DFT results

Q: What does PBEsol give for W5Ge3 (space group P6_3/mcm) (+0.75% (0001) biaxial strain)?
A: The V/N is 15 Å^3/atom.

Task: estimate the PBE result for ScCuS2 (space group P3m1) (at 6 gigapascals).
Answer: V/N 17 Å^3/atom
When ScCuS2 (P3m1) at ambient pressure is measured, the volume is 18.40 Å³/atom (diffraction).

Task: estimate the rev-vdW-DF2 result for CdSn5Se6 (space group Cmm2).
Answer: V/N 28 Å^3/atom

Task: estimate the PBEsol result for ordered Zr0.5Ti0.5O2 (space group P2_1/m) (at 3 gigapascals) (remark: doubtful: the cell's symmetry or starting geometry may have kept it from a lower structure).
Answer: V/N 11 Å^3/atom

Task: estimate the PET-OMAD-S (machine-learned potential) result for ordered Mg0.25Zn0.75O (space group Pm) (-0.75% (010) biaxial strain).
Answer: V/N 12 Å^3/atom

Q: What does PBEsol give for V5C2N3 (space group R-3m) (at 8 gigapascals)?
A: The V/N is 8 Å^3/atom.

Task: estimate the r²SCAN result for RuNiGe2 (space group Pmc2_1).
Answer: V/N 14 Å^3/atom

Task: estimate the r²SCAN result for Na2PdI6 (space group Fm-3m).
Answer: V/N 38 Å^3/atom

Task: estimate the PBE+D3(BJ) result for 1T-SnSe2 (space group P-3m1) (at 1 gigapascals).
Answer: V/N 25 Å^3/atom
In the lab, SnSe2 (P-3m1) at ambient pressure shows a volume of 25.64 Å³/atom (diffraction).

Q: What does PBE give for EuSnN2 (space group P3m1)?
A: The V/N is 18 Å^3/atom.

Q: What does PET-OMAD-S (machine-learned potential) give for Au5Cu (space group R32)?
A: The V/N is 16 Å^3/atom.

Task: estimate the PBE result for LaNaTa2O7 (space group I-4m2).
Answer: V/N 15 Å^3/atom

Q: What does PBE+U give for Ag4V3CoO8 (space group C2/m)?
A: The V/N is 13 Å^3/atom.

Task: estimate the PBE+U result for RbLaCrO4 (space group Pbcm).
Answer: V/N 15 Å^3/atom

Q: What does PET-MAD-S 1.6 (machine-learned potential) give for ordered In0.5Al0.5As0.5Sb0.5 (space group R3m)?
A: The V/N is 29 Å^3/atom.

Q: What does MACE-MPA-0 (machine-learned potential) give for Li4Au2GaPb (space group R3m) (-1% biaxial strain in the (10-10) plane)?
A: The V/N is 17 Å^3/atom.